Simulation summary

| Formula | Space group | Case | Theory | Remark | Result | experiment |
|---|---|---|---|---|---|---|
| Pr3Mg5Te8 | P3m1, no. 156 | - | DFT (r2SCAN) | - | formation energy -1.3 eV per atom | - |
| RbVF6 | Fm-3m, no. 225 | - | DFT (r2SCAN) | - | magnetization M 0.0 μ_B/atom | - |
| M'-TbTaO4 | - | - | DFT (PBE) | - | density ρ 8.81 g/cm³; energy above the convex hull of competing phases -58 meV per atom | - |
| Pd2In | Pnma | - | the RPA on formation and cohesion (on PBEsol's orbitals) | from fcc In | formation energy in the random phase approximation -0.59 eV per atom | formation enthalpy -181.2 kJ/mol (powder, 320 K, liquid-tin solution calorimetry) |
| Na7Fe3O10 | C2/m | - | r²SCAN+U | - | maximum on-site magnetic moment 3.23 μ_B; magnetic polarization J 0.00 T; E(lowest non-FM order) − E(FM) -52 meV per magnetic atom | - |
| La3PI3 | P-31m, no. 162 | - | r²SCAN+rVV10 | - | density ρ 5.26 g/cm³; energy above the convex hull of competing phases 99 meV per atom; cohesive energy per atom 4.56 eV per atom; electronic density of states at the Fermi level N(E_F) 0.37 per eV per atom | - |
| ScCoNi4 | F-43m, no. 216 | - | DFT (r2SCAN) | - | formation energy -0.2 eV per atom | - |
| LiMgNi4Ge2 | P4/mmm | - | DFT (r2SCAN) | - | density ρ 7.24 g/cm³; cohesive energy per atom 3.98 eV per atom; electronic density of states at the Fermi level N(E_F) 0.57 per eV per atom | - |
| Rb3ZrF7 | Fmm2, no. 42 | without spin polarization | PBE0 | - | computed band gap 8.2 eV | - |
| TlBa4Cu3O8 | P4/mnc, no. 128 | - | DFT (r2SCAN) | - | computed band gap 0.4 eV | - |
| Rb3Ag3Sb2 | R-3m, no. 166 | - | hybrid DFT (HSE06) | - | computed minimum vertical gap between the valence and conduction bands 1.91 eV | - |
| antiperovskite Ti3AlC | - | - | DFT (PBE) | - | magnetization M 0.0 μ_B/atom | - |
| LiSc2NbC2 | P63/mmc, no. 194 | - | DFT (r2SCAN) | - | formation energy -0.5 eV per atom | - |
| GdPS | Pnma, no. 62 | - | DFT (PBE) | - | magnetization M 0.0 μ_B/atom | - |
| RbSrBi | P4/nmm, no. 129 | - | hybrid DFT (HSE06) | - | formation energy -0.8 eV per atom | - |
| Ag2HgF12 | R-3, no. 148 | - | DFT (PBE) | - | density ρ 4.17 g/cm³; energy above the convex hull of competing phases 11 meV per atom; cohesive energy per atom 2.12 eV per atom | - |